Simulation summary

With SevenNet-0 (machine-learned potential), we obtain for NbBGe₂ (space group R3m, rhombohedral) (under 20 GPa) a volume of 13.8 Å³ per atom.

Calculations on InBSbAs (space group P3m1) with PET-OMat-S (machine-learned potential) (remark: without LO-TO splitting) yield a highest zone-center phonon of 653 cm⁻¹.

With DFT (PBE), we obtain for LiTaO3 (space group Cmcm) an energy relative to the R3c structure of 145.8 meV/atom.

Calculations on yttrium niobate (YNbO₄) (space group P-4m2, tetragonal) with SCAN yield a volume of 11.6 Å³ per atom. Experiment gives YNbO4 (C2/c) a volume of 12.36 Å³/atom (diffraction).

With DFT (r2SCAN), we obtain for a sheet of tungsten diselenide (WSe₂) (remark: without LO-TO splitting) a highest zone-center phonon of 307 cm⁻¹.

With LDA+U, we obtain for Fe₂OF₃ (space group Cmcm, orthorhombic) (remark: not the ground state) a magnetic moment of 1.50 μB per atom.

Calculations on Zr₃SrPb₂O₉ (space group P4/mmm, tetragonal) with DFT (PBE) (remark: doubtful) yield a hole mass (harmonic mean over directions) of 1.610 m_e.

Calculations on rutile tin dioxide (shear strain of +1.12% between the [100] and [001] directions) with DFT (PBEsol) yield a hole mass (harmonic mean over directions) of 1.387 m_e, an energy relative to the unstrained cell of 0.435 meV/atom and a shear stress of 0.998 GPa.